HSE06 run on LaRh6Ge3As in P-6m2 finished: density of states within about 0.4 eV of the Fermi energy = 0.260 states/eV per atom
r2SCAN+D3(BJ)-ATM run on Cs3H2F in Immm finished: calculated minimum vertical band gap = 3.183 eV
HSE06 run on CsNaPH in P3m1, Mg substituting for Na, 1 in 9 finished: calculated maximum gap around the Fermi energy = 0.967 eV, calculated E_gap (HOMO-LUMO) = 0.146 eV, net spin magnetisation per cell = 1 μB
r2SCAN run on Ti4CN3 in P2/c finished: V/N = 9.6 Å^3/atom
PET-OMat-S (machine-learned potential) run on ScHf2Zn9 in C2/m, Cd on the Zn site (Cd_{Zn}) (site 2 of 3), 1 in 27 finished: ΔE_sub = 0.48 eV
r2SCAN run on orthorhombic tin monosulfide in Pnma finished: cell length a = 11.39 Å, b lattice parameter = 3.955 Å, c lattice constant = 4.558 Å [experimental value: a = 11.19, b = 3.98, c = 4.33 Å (295 K, synchrotron powder XRD, on the paper's own axes)]
MACE-MPA-0 (machine-learned potential) run on NiAl8 in I4/mmm, neutral Al monovacancy (V_{Al}) (next to 10 Al and 2 Ni), 27-atom cell, Ni-rich finished: formation energy E_f = 0.17 eV
r2SCAN+SOC run on Hf5MoN6 in P-62m finished: density of states within about 0.4 eV of the Fermi energy = 0.320 states/eV per atom
HLE16 run on CaHOF(100) slab in Pmn2_1, 8.8 Å film finished: electron affinity (EA) = 1.42 eV
PBEsol run on SrYAgSSe2 in Cmcm finished: V/N = 23.5 Å^3/atom
PBEsol run on Nb6VPt in I4/mmm, neutral vanadium monovacancy (v_{V}), 32-atom cell finished: density of states within about 0.4 eV of the Fermi energy = 0.972 states/eV per atom
r2SCAN run on CdSn2Te3 in I4/mmm, neutral Cd vacancy, 30-atom cell finished: mean outward NN displacement Δr around the defect = 0.124 Å, largest host-atom relaxation distance = 0.195 Å
HSE06 run on TiNbNi2Zn2(10-10) slab in P-3m1, 14.7 Å film finished: electron work function = 4.73 eV
PBEsol+DMFT run on Y2Fe3Al in P6_3/mmc finished: max. long-lived d moment (PM state) = 1.204 μB, largest equal-time local magnetic moment of any d shell = 2.106 μB
PET-OMat-S (machine-learned potential) run on Hf2ZrC2N(10-10) slab in P-3m1, 11.3 Å film finished: γ_surf = 3.40 J/m²
PBEsol run on Ti3GaC in Cmmm, neutral Ga monovacancy (V_{Ga}), 30-atom cell, from the pure elements finished: formation energy E_f = 3.70 eV